As measured, unstrained Si3N4 (P63/m) has a volume of 10.40 Å³/atom (295 K, diffraction). With GFN1-xTB (tight binding), we obtain for cubic Si$_{3}$N$_{4}$ ([001] axis strained uniaxially by +2.4%) a volume of 9.1 Å³/atom.

With AM05, we obtain for trigonal MgZn$_{2}$Se$_{3}$ (space group No. 157) a volume of 23.8 Å³/atom.

With r2SCAN, we obtain for WTi3CN (space group Imm2, #44) an average DOS within approximately ±0.2 eV of the Fermi level of 0.406 states/eV per atom, a directionally averaged bare plasma frequency of 3.330 eV and a direction-averaged ρλ of 17.29 10⁻¹⁶ Ω m².

With SevenNet-0 (machine-learned potential), we obtain for orthorhombic WRuIrCu (space group No. 47) a formation energy of -0.07 eV atom⁻¹.

With r²SCAN+D3(BJ)-ATM, we obtain for orthorhombic Sc$_{3}$VO$_{4}$Cl$_{4}$ (space group No. 42) a total magnetic moment per atom of 0.17 μ_B/atom.

With PBEsol+U+SOC, we obtain for TmBi2O4Br (space group P4/mmm) (+0.75% biaxial strain in the (001) plane) a total magnetic moment per atom of 0.17 μ_B/atom.

With SevenNet-0 (machine-learned potential), we obtain for orthorhombic Ti$_{5}$Mo$_{3}$ (space group No. 65) a shear modulus (VRH average) of 30.48 GPa, a polycrystalline Young's modulus (Hill) of 86.23 GPa, a VRH Poisson's ratio of 0.415, a longitudinal sound velocity v$_{l}$ (polycrystalline) of 5.569 km/s, a transverse wave speed c$_{T}$ in a polycrystalline solid of 2.126 km/s and a Debye characteristic temperature from elastic data of 283.6 K.

With LDA, we obtain for cubic NaSrP (space group No. 216) (remark: doubtful) a hole conductivity effective mass (directional harmonic mean) of 1.200 m0.

With r2SCAN, we obtain for Ca2CdO3 (space group P-3m1) (on the lattice of Sr2CdO3) a mean nearest-neighbor separation of 2.496 Å and a mean bond length between the Ca site and its 6 nearest neighbours of 2.506 Å.

With r2SCAN, we obtain for orthorhombic Ge$_{3}$Al$_{5}$ (space group No. 65) a formation energy of 0.22 eV atom⁻¹.

When unstrained BaZr0.5Ti0.5O3 (alloy, Pm-3m) is measured, the band gap is 3.3 eV (diffuse reflectance). With r²SCAN0+SOC, we obtain for cubic ordered BaZr$_{0.5}$Ti$_{0.5}$O$_{3}$ (space group No. 225) (uniaxially strained by +1.5% along [111], zero transverse strain) a calculated band gap of 4.84 eV.

Calculations on monoclinic K$_{2}$SrCd$_{2}$S$_{4}$ (space group No. 12) (in the unit cell of K$_{2}$SrZn$_{2}$S$_{4}$) with SCAN0 yield a calculated band gap of 3.69 eV.